When hexagonal CsMnBr3 in P63/mmc, #194 is calculated with r2SCAN+rVV10 (remark: not the ground state), the largest spin moment on one atom is 4.608 μB. In experiments on CsMnBr3 (P63/mmc), the ordered moment is 3.3 μB (for Mn, neutron diffraction).
We ran vdW-DF3-opt2 on the (100) surface of Ir4Ni in I4/m (11.9 Å film) (remark: doubtful: it includes the strain energy of another functional's geometry) and found that its surface energy is 3.54 J/m2.
When a (11-20) slab of hexagonal ordered ScTe0.5Se0.5 in P-6m2, #187 (7.7-Å-thick slab) is calculated with v2-sregTM, the density of states within about 0.2 eV of the Fermi level is 0.836 states/eV per atom.
When β1-K2UF6 is calculated with HISS, the magnetic moment is 0.22 μB/atom.
When a (110) slab of tetragonal Sn3Te in P4/mmm, #123 (12.3-Å-thick slab) is calculated with r²SCAN, the surface energy is 0.31 J/m2.
We ran MACE-MPA-0 (machine-learned potential) on a neutral V_Al center in tetragonal SrZn2AlSi in I4mm, #107 (25-atom host supercell, chemical potentials taken from the elemental phases) and found that its formation energy is 0.98 eV.
We ran PBEsol on a (110) slab of tetragonal Hf3Mn2Pd in P4/mmm, #123 (6.7-Å-thick slab) and found that its calculated band gap is 0.00 eV.
We ran HSE06 on Mg substituting for Cu in SrCu4As2 in P42/mnm (1 in 16) and found that its substitution energy is -0.61 eV.
When Se substituting for N (next to 4 Hf, 1 Nb and 1 Zr) in HfZr3NbN5 in I4mm (1 in 25) is calculated with HSE06 (remark: doubtful), the substitution energy is 4.36 eV.
We ran r²SCAN on orthorhombic Ru2NiAgAl6 in Amm2, #38 and found that its lattice constant a is 4.419 Å, its lattice constant b is 4.424 Å and its lattice constant c is 14.15 Å.
When a neutral Ni_Ge center (9-fold site) in orthorhombic Hf2TiNi4Ge4 in Immm, #71 (33-atom host supercell, chemical potentials taken from the elemental phases) is calculated with PBEsol, the formation energy is 1.92 eV.
We ran r²SCAN on tetragonal Mn4Co5Ni in P4/mmm, #123 and found that its density of states within about 0.4 eV of the Fermi level is 0.824 states/eV per atom, its spin polarisation near the Fermi level is 13.82 % and its largest spin moment on one atom is 3.278 μB.
We ran PET-MAD-S 1.6 (machine-learned potential) on orthorhombic Sb2Te3 in Fdd2, #43 (remark: without LO-TO splitting) and found that its highest zone-center phonon is 165 cm-1. In experiments on Sb2Te3 (rhombohedral, R-3m), the highest zone-centre phonon is 165 cm⁻¹ (Raman spectroscopy).
When the (11-20) surface of Co2Pd2Ni in R3m (3.9 Å film) is calculated with EAM (force field), the surface energy is 1.95 J/m2.
When monoclinic In6GaTe6Se in Cm, #8 is calculated with r²SCAN, the density of states within about 0.4 eV of the Fermi level is 0.410 states/eV per atom.
We ran HSE06 on trigonal Ga2SiGeO6 in P31m, #157 and found that its volume is 12.0 Å³/atom.
We ran rVV10 on a neutral Vac_Mo center in hexagonal MoVSe4 in P-6m2, #187 (24-atom simulation cell) and found that its mean outward shift of the defect site's first shell of neighbours is -0.027 Å and its largest shift of a host atom is 0.030 Å.
We ran Hartree-Fock on a neutral Sn_Br center (next to 2 Sn) in orthorhombic KSnBr3 in Cmcm, #63 (30-atom simulation cell) and found that its calculated gap between filled and empty levels is 5.783 eV.
We ran r²SCAN on a neutral W_Se center (next to 2 Ta and 1 W) in orthorhombic TaWSe4 in Pmma, #51 (24-atom host supercell, chemical potentials taken from the elemental phases) (remark: doubtful: it includes the strain energy of another functional's geometry) and found that its formation energy is 4.62 eV.
We ran PET-OMAD-S (machine-learned potential) on orthorhombic Sc2SiSe in Cmcm, #63 and found that its formation energy is -1.33 eV/atom.
We ran PET-OMAD-S (machine-learned potential) on a Bi_Sn center in rhombohedral Sn3PtS7Te in R3m, #160 (site fraction 1/6) and found that its substitution energy is 1.00 eV.
When monoclinic V3Si in C2, #5 is calculated with PBEsol, the density of states within about 0.4 eV of the Fermi level is 0.873 states/eV per atom.
When Ti2FeRuAl4 in P-4m2 is calculated with ωB97X, the calculated band gap is 4.35 eV.
When BaCrS2 in P4/nmm is calculated with HISS, the magnetic moment is 1.00 μB/atom.
When triclinic VRuO3 in P-1, #2 is calculated with SevenNet-0 (machine-learned potential), the bulk modulus is 199 GPa.
When a (11-20) slab of double perovskite La2FeCoO6 in R-3, #148 (10.9-Å-thick slab) is calculated with HSE06, the calculated band gap is 2.58 eV.
When a Mn_Co center (next to 4 Co and 8 Ni) in tetragonal WCo3Ni4 in I4/mmm, #139 (site fraction 1/12) is calculated with r²SCAN, the substitution energy is -0.55 eV.
When Ba3BiAsS8 in P3m1 is calculated with MS1, the electron effective mass is 0.31 m_e.
We ran HSE06 on orthorhombic BaVS3 in C2221, #20 and found that its density of states within about 0.2 eV of the Fermi level is 0.054 states/eV per atom, its spin polarisation near the Fermi level is 98.39 % and its largest spin moment on one atom is 1.175 μB.
We ran r2SCAN+D4 on an O_F center in fluorite CaF2 (dopant: O, 3.12%) and found that its net spin moment of the cell is 1 μB and its largest spin moment on one atom is 0.870 μB.
We ran HSE06 on a Ge_C center in tetragonal Si2C in I41/amd, #141 (site fraction 1/10) and found that its density of states within about 0.4 eV of the Fermi level is 0.074 states/eV per atom.
We ran PBEsol on a (110) slab of cubic ScPdAuZn in F-43m, #216 (11.3-Å-thick slab) and found that its calculated band gap is 0.00 eV.